Computed values

trigonal Rh3Mn2Sb in P-3m1, ε_biax = +3% in the (0001) plane, all other strains zero by PBEsol → density of states within about 0.2 eV of the Fermi energy 0.596 states/eV per atom, spin polarization near the Fermi level -0.73 %, largest atomic spin magnetic moment 3.835 Bohr magnetons, magnetocrystalline anisotropy K per atom (K > 0 for an easy axis) -0.038 meV/atom, MCA energy density (+ easy axis, − easy plane) -0.395 MJ/m³, orbital magnetic moment μL of the most magnetic species 0.020 Bohr magnetons
VCuZn2 in P4/mmm by LDA (VWN) (remark: not the ground state) → density of states within about 0.2 eV of the Fermi energy 0.995 states/eV per atom, ⟨vF⟩ 2.429 10⁵ m/s, largest atomic spin magnetic moment 0.000 Bohr magnetons
Zn3SnO in Pm-3m by r2SCAN → density of states within about 0.2 eV of the Fermi energy 0.347 states/eV per atom
trigonal Ti2NbO6 in P-31m by TPSS → density of states within about 0.2 eV of the Fermi energy 0.584 states/eV per atom, spin polarization near the Fermi level 53.02 %, largest atomic spin magnetic moment 0.275 Bohr magnetons
NiCuPTe2 in Cmc21, on the lattice of PtCuPTe2 by LDA → density of states within about 0.2 eV of the Fermi energy 0.517 states/eV per atom
orthorhombic Mo3W2Nb3 in Immm, +1% (001) biaxial strain by HSE06 → density of states within about 0.2 eV of the Fermi energy 0.391 states/eV per atom, strain-induced change in total energy 3.910 meV/atom, mean in-plane normal stress in the tension-positive convention 3.903 GPa
trigonal Ge3TeSSe4 in P3m1, keeping the Pt3TeSSe4 lattice by vdW-DF-C09 → density of states within about 0.2 eV of the Fermi energy 0.427 states/eV per atom
Sn2WSe4Te2 in P3m1 by LDA → density of states within about 0.2 eV of the Fermi energy 0.317 states/eV per atom
hexagonal CrSnInH6 in P-6m2 by LDA → density of states within about 0.2 eV of the Fermi energy 0.150 states/eV per atom, spin polarization near the Fermi level -94.96 %, largest atomic spin magnetic moment 0.689 Bohr magnetons
orthorhombic CuSc3O in Cmcm, uniaxial strain ∥ [100]: +2% by PBEsol → density of states within about 0.2 eV of the Fermi energy 0.884 states/eV per atom, strain-induced change in total energy 2.700 meV/atom, uniaxial stress (+ tensile, − compressive) 2.796 GPa
Ag9Cu in P4/m by LDA (VWN) → density of states within about 0.2 eV of the Fermi energy 0.270 states/eV per atom
Fe2P-type Pd2Si, -2% (10-10) biaxial strain by r2SCAN+rVV10 → density of states within about 0.2 eV of the Fermi energy 0.192 states/eV per atom, strain-induced change in total energy 6.851 meV/atom, mean in-plane normal stress in the tension-positive convention -4.255 GPa
hexagonal Al6Ga2Mn in P-62m by mBEEF (remark: doubtful) → density of states within about 0.2 eV of the Fermi energy 0.290 states/eV per atom
cubic Ru2CoSb in Fm-3m, +1% (111) biaxial strain by r2SCAN+rVV10 → density of states within about 0.2 eV of the Fermi energy 0.884 states/eV per atom, ⟨vF⟩ 2.624 10⁵ m/s, spin polarization near the Fermi level -14.68 %, largest atomic spin magnetic moment 1.977 Bohr magnetons, orbital magnetic moment μL of the most magnetic species 0.099 Bohr magnetons, strain-induced change in total energy 3.708 meV/atom
L10 CoPt in P4/mmm by PBEsol → density of states within about 0.2 eV of the Fermi energy 1.103 states/eV per atom, ⟨vF⟩ 3.953 10⁵ m/s, spin polarization near the Fermi level -61.32 %, largest atomic spin magnetic moment 1.827 Bohr magnetons, orbital magnetic moment μL of the most magnetic species 0.089 Bohr magnetons; vs measured: ordered moment = 1.7 μB (for Co, on a powder)
bcc In by HSE03 → density of states within about 0.2 eV of the Fermi energy 0.455 states/eV per atom, ⟨vF⟩ 15.29 10⁵ m/s, c11 36.94 GPa, c12 37.87 GPa, c44 9.18 GPa
Cr4WC4N in R-3m by LDA → density of states within about 0.2 eV of the Fermi energy 0.898 states/eV per atom, spin polarization near the Fermi level 36.45 %, largest atomic spin magnetic moment 1.780 Bohr magnetons
hexagonal CuNb2 in P63/mmc, at 5 gigapascals by mBEEF → density of states within about 0.2 eV of the Fermi energy 0.838 states/eV per atom
trigonal InCuAl2O5 in P3m1 by rev-vdW-DF2 → density of states within about 0.2 eV of the Fermi energy 0.573 states/eV per atom, spin polarization near the Fermi level -29.97 %, largest atomic spin magnetic moment 0.091 Bohr magnetons
orthorhombic SnAg3 in Imm2 by optB88-vdW → density of states within about 0.2 eV of the Fermi energy 0.296 states/eV per atom, ⟨vF⟩ 10.14 10⁵ m/s, energy per atom referenced to the Pmmn structure 44.05 meV/atom
D019 Fe3Ge, uniaxial strain ∥ [0001]: -1.2% by PBEsol → density of states within about 0.2 eV of the Fermi energy 0.737 states/eV per atom, spin polarization near the Fermi level -26.91 %, largest atomic spin magnetic moment 2.061 Bohr magnetons, strain-induced change in total energy 1.810 meV/atom, uniaxial stress (+ tensile, − compressive) -3.695 GPa; vs measured: unstrained Fe3Ge (hexagonal kagome, Mn3Sn type, P63/mmc): ordered moment = 2 μB (for Fe)
D019 Fe3Ga in P63/mmc by PBEsol+SOC → density of states within about 0.2 eV of the Fermi energy 0.765 states/eV per atom, largest atomic spin magnetic moment 2.142 Bohr magnetons, largest magnitude of the atomic orbital moment μL 0.050 Bohr magnetons; vs measured: Fe3Ga (Fm-3m): ordered moment = 1.7 μB (for Fe)
hexagonal PtLa in P63/mmc by HISS → density of states within about 0.2 eV of the Fermi energy 0.456 states/eV per atom, ⟨vF⟩ 6.733 10⁵ m/s, shear modulus (VRH average) 22.47 GPa, polycrystalline Young's modulus (Hill) 62.11 GPa, c11 121.6 GPa, c12 87.51 GPa
orthorhombic AgCoRuV in Pmmm by AM05 → density of states within about 0.2 eV of the Fermi energy 0.768 states/eV per atom, ⟨vF⟩ 2.568 10⁵ m/s, spin polarization near the Fermi level -54.26 %, largest atomic spin magnetic moment 1.008 Bohr magnetons